## BaAcIn6 (Fm-3m, cubic)
DFT (PBE) results
mean atomic volume: 31 Å³ per atom

## AlGeSe (P2/m, monoclinic)
HSE06+D3 results
mean atomic volume: 24 Å³ per atom

## TiPN3 (P21)
r2SCAN meta-GGA results
mean atomic volume: 13 Å³ per atom

## In2ZrBr3Cl3 (P1, triclinic)
r²SCAN+rVV10 results
mean atomic volume: 30 Å³ per atom

## GeF3 (P21, monoclinic)
PBE0 results
mean atomic volume: 16 Å³ per atom

## LuScS3 (Imm2, orthorhombic)
r²SCAN+rVV10 results
mean atomic volume: 23 Å³ per atom

## Ce2BiN2 (I4/mmm)
r2SCAN meta-GGA results
mean atomic volume: 22 Å³ per atom

## LuOI (P4/nmm, tetragonal)
optB86b-vdW results
mean atomic volume: 23 Å³ per atom
observed: volume 22.80 Å³/atom (293 K, diffraction)